Measurements on CH4N2O (P-421m) find a = 5.578, c = 4.686 Å (293 K, diffraction).
Task: estimate the HSE06+D3 result for urea phase I (CH4N2O).
Answer: lattice constant a 5.514 Å, lattice constant c 4.664 Å, crystal density 1.406 g/cc and average distance from each atom to its closest neighbor 1.074 Å

Task: estimate the rev-vdW-DF2 result for Pd8InSn2 (C2/m, #12).
Answer: calculated Eg 0.0 eV

Experiment gives FeNi2Ge (alloy, Pm-3m) a formation enthalpy of -103.2 kJ/mol (high-temperature direct reaction calorimetry).
Task: estimate the r2SCAN result for FeNi2Ge (Fm-3m).
Answer: enthalpy of formation -0.2 eV atom⁻¹

Q: What does r2SCAN0 give for SrCaPb4O10 (P1, #1)?
A: The calculated Eg is 2.3 eV.

Q: What does rVV10 give for C32H22Br2O2 (P-1, #2) (at p = 2 GPa) (remark: doubtful: two programs disagree under rVV10)?
A: The CBM effective mass is 4.40 m₀.

Task: estimate the rVV10 result for Nb2Pt2Se5Te3 (P3m1, #156).
Answer: minimum optical phonon frequency ω_min at the Γ point (imaginary modes negative) 17.79 cm-1

Task: estimate the PBEsol result for Ga2GeSe5 (Cmcm).
Answer: enthalpy of formation -0.3 eV atom⁻¹

Q: What does r2SCAN+rVV10 give for Fe4C2AsSe (P-6m2)?
A: The enthalpy of formation is 0.3 eV atom⁻¹.

Q: What does r2SCAN give for Zn2HgS2Te (I-4m2, #119) (at p = 6 GPa)?
A: The calculated Eg is 1.0 eV.

Q: What does r2SCAN+D3(BJ) give for C12H12N2Te2 (P-1, #2) (under uniaxial strain of +2.4% in the [001] direction)?
A: The CBM effective mass is 1.10 m₀.

Experimentally, SiC (P3m1) at ambient pressure has a volume of 10.35 Å³/atom (diffraction).
Task: estimate the PET-OMAD-S (machine-learned potential) result for 33R-SiC (at p = 12 GPa).
Answer: volume per atom 10 Å³ per atom

Q: What does r2SCAN give for CrRh4CuAl2 (P4/mmm, #123)?
A: The volume per atom is 13 Å³ per atom.

Task: estimate the r2SCAN result for Cr2W5 (C2/m).
Answer: volume per atom 15 Å³ per atom

Q: What does LDA give for KScNb2O6 (I-42m)?
A: The average DOS within approximately ±0.2 eV of the Fermi level is 0.604 states/eV per atom.

Q: What does PET-OMat-S (machine-learned potential) give for Fe12Si5 (R32, #155)?
A: The bulk modulus B0 is 160 GPa.

In experiments on C48H26N20 (P-1), the volume is 10.90 Å³/atom (200 K, diffraction).
Q: What does rVV10 give for C48H26N20 (P-1, #2)?
A: The volume per atom is 11 Å³ per atom.

Task: estimate the N12 result for C4H4TlI3N2 (P-1, #2) (remark: doubtful).
Answer: hole effective mass (harmonic mean over directions) 3.070 m₀

Q: What does PBEsol give for NiAlGe (F-43m, #216)?
A: The c44 is 66.56 GPa, the polycrystalline Poisson's ratio ν (Hill average) is 0.309, the longitudinal acoustic velocity (polycrystalline average) is 5.900 km/s, the transverse wave speed cT in a polycrystalline solid is 3.102 km/s and the θD from elastic constants is 423.4 K.

Q: What does PBEsol give for HgFeRh4Al2 (P4/mmm, #123)?
A: The calculated Eg is 0.0 eV.

Q: What does PBEsol give for IrCo4Al2 (R3m, #160)?
A: The average DOS within approximately ±0.2 eV of the Fermi level is 0.977 states/eV per atom, the spin polarization near the Fermi level is -38.79 % and the largest single-site spin moment (m_max) is 1.624 μ_B.

Q: What does r2SCAN give for Pd6In (R-3, #148)?
A: The crystal density is 11.38 g/cc, the average distance from each atom to its closest neighbor is 2.691 Å, the lattice constant a is 11.67 Å, the lattice constant c is 2.796 Å and the average distance from the Pd site to its 14 nearest neighbors is 2.914 Å.

Task: estimate the LDA result for Sr2Y2O5 (P4/mmm, #123).
Answer: CBM effective mass 0.37 m₀

Q: What does HSE06 give for MnSnPAs (I2_12_12_1, #24) (remark: not the ground state; doubtful: the result may owe much to the strain of another method's geometry)?
A: The calculated Eg is 0.0 eV.

Q: What does PET-MAD-S 1.6 (machine-learned potential) give for CsRbBr2F4 (R-3m)?
A: The c44 is 11.87 GPa, the polycrystalline Poisson's ratio ν (Hill average) is 0.331, the longitudinal acoustic velocity (polycrystalline average) is 2.605 km/s, the transverse wave speed cT in a polycrystalline solid is 1.310 km/s and the θD from elastic constants is 155.3 K.

Q: What does mTASK give for BaBiSbO6 (P312) (on the lattice of BaBiAsO6)?
A: The hole effective mass (harmonic mean over directions) is 2.572 m₀.

Task: estimate the GFN1-xTB (tight binding) result for Al5GaP5As (Pmm2, #25) (applied [001]–[010] shear of +2.25%).
Answer: strain energy Es 1.579 meV/atom and shear stress 1.045 GPa

Task: estimate the PBEsol result for LiNa2AgO2 (I4/mmm, #139).
Answer: minimum optical phonon frequency ω_min at the Γ point (imaginary modes negative) 142.4 cm-1

Task: estimate the r2SCAN result for KLaSn2O6 (I-42m, #121).
Answer: calculated Eg 2.4 eV

Q: What does PBEsol give for CsCl-type ThBi?
A: The c44 is 38.45 GPa, the polycrystalline Poisson's ratio ν (Hill average) is 0.331, the longitudinal acoustic velocity (polycrystalline average) is 3.150 km/s, the transverse wave speed cT in a polycrystalline solid is 1.583 km/s and the θD from elastic constants is 171.4 K.

Task: estimate the r2SCAN result for Ti2VNi3 (R-3m, #166) (under uniaxial strain of -2% in the [1-100] direction).
Answer: average DOS within approximately ±0.2 eV of the Fermi level 1.241 states/eV per atom, strain energy Es 3.960 meV/atom and σ (uniaxial, tension positive) -5.014 GPa

Task: estimate the r2SCAN result for RbCsO6 (Cmmm).
Answer: average DOS within approximately ±0.2 eV of the Fermi level 1.540 states/eV per atom

Task: estimate the rVV10 result for SrPb2Br6 (R-3m, #166).
Answer: volume per atom 36 Å³ per atom